CaB6 (Pm-3m), neutral B interstitial, 56-atom cell; DFT (r2SCAN); largest displacement of a host atom 0.780 Å
ordered Hf0.5Zr0.5O2 (P-421m), neutral antisite Hf on the Zr sublattice (Hf_Zr), 24-atom supercell, elemental reference states; PET-OMat-S (machine-learned potential); defect formation energy -0.4 eV
rock-salt ZnO (Fm-3m), Sb substituting for Zn, 1 in 27; PBE+D3(BJ); substitution energy 3.4 eV
ordered Hf0.5Ti0.5O2 (P21), (100) surface, 4.9 Å thick film; PBE+U (remark: doubtful: it includes the strain energy of another functional's geometry); specific surface energy 1.2 J/m2
PbBr2 (P3m1); DFT (LDA); computed band gap 2.3 eV [measured: PbBr2 (Pnma): optical gap 3.93 eV (8 K, two-photon excitation spectroscopy)]
NiZnS4 (P21/c), (010) surface, 11.4 Å thick film; DFT (r2SCAN); ⟨dNN⟩ 2.166 Å; film thickness measured between the outermost atomic centers 9.983 Å; shortest interatomic distance 2.043 Å
Cd2SnO4 (Pbam), (010) surface, 5.1 Å film; optB88-vdW; specific surface energy 1.2 J/m2
CsTlClI (P4mm), (110) surface, 10.2 Å thick film; HSE06@PBE; E_vac − E_CBM 1.9 eV
tetragonal perovskite BaTiO3, neutral O-site vacancy (V_O) (next to 1 Ti), 30-atom supercell, elemental reference states; DFT-PBEsol; defect formation energy 5.2 eV
Sb2Te3 (R-3m), nanosheet, layer count 2; hybrid DFT (HSE06); VBM depth below vacuum 4.8 eV
MgSc3Ag4 (Im-3m); revTPSS (remark: doubtful: it includes the strain energy of another functional's geometry); E_f -0.2 eV per atom
ordered TiVSi1.5Ge0.5 (Fmm2); DFT-PBE (remark: doubtful: it includes the strain energy of another functional's geometry); enthalpy of mixing ΔH_mix from the Pmm2 end members TiVGe2 and TiVSi2 8.310 meV atom⁻¹
ordered CdS0.75Se0.25 (P3m1), neutral Cu interstitial (Cu_i), 32-site supercell; DFT (r2SCAN); largest displacement of a host atom 0.135 Å
SrPd2As2 (P4/nmm), (100) surface, 6.7 Å thick film; optB86b-vdW; work function 4.2 eV
cubic diamond (C); DFT (r2SCAN); a-axis lattice constant 3.560 Å; density 3.536 g/cm3; ⟨dNN⟩ 1.542 Å; shortest distance between non-H atoms 1.542 Å [measured: a = 3.56 Å (diamond, 298 K), density 3.51 g/cm³ (diamond, type IIa)]
HgZn2SeTe2 (P3m1); DFT-PBEsol; a-axis lattice constant 4.285 Å; unit-cell parameter c 10.61 Å